Compound  Symmetry  Case  Method  Volume [Å³ per atom]  experiment
orthorhombic ScZr2Si3  Cmcm, No. 63  -  DFT-PBE  18  -
trigonal BaMg2Sb2  P-3m1, No. 164  -  r2SCAN+rVV10  32  volume 31.92 Å³/atom (diffraction)
orthorhombic Cs2RbAuGe4  Pmmn, No. 59  -  r2SCAN+rVV10  35  -
orthorhombic Rb2PtAs2  Pnma, No. 62  -  DFT (r2SCAN)  33  -
orthorhombic OsBe2  Pnma, No. 62  -  DFT (r2SCAN)  10  -
orthorhombic Cs2HfO3  Cmcm, No. 63  -  r2SCANh  21  -
Mg13Ni2Pb2  I4/mmm  no spin  DFT (r2SCAN)  21  -
orthorhombic Cs2CuO2  Ibam, No. 72  -  r2SCAN+rVV10  22  Cs2CuO2 (I4/mmm): volume 23.03 Å³/atom (diffraction)
tetragonal Sc2Ti4Cu3  I4/mmm, No. 139  -  DFT-PBE  17  -
SrLaTe2  R-3m  -  DFT-PBE  36  -
tetragonal HgWO4  P-42_1m, No. 113  -  r2SCANh  13  HgWO4 (C2/c): volume 13.47 Å³/atom (295 K, diffraction)
orthorhombic Cs5FeO4  Cmc2_1, No. 36  -  r2SCAN+rVV10  27  -